{"formula": "LaWN3", "sg": "R3c", "case": "start: r²SCAN", "xc": "G0W0@r²SCAN", "least direct gap by G0W0 from r2SCAN [eV]": 2.13, "excess of the least direct gap over the band gap by G0W0 from r2SCAN [eV]": 0.18, "experimental value": "smallest direct gap = 2.2 eV (powder)"}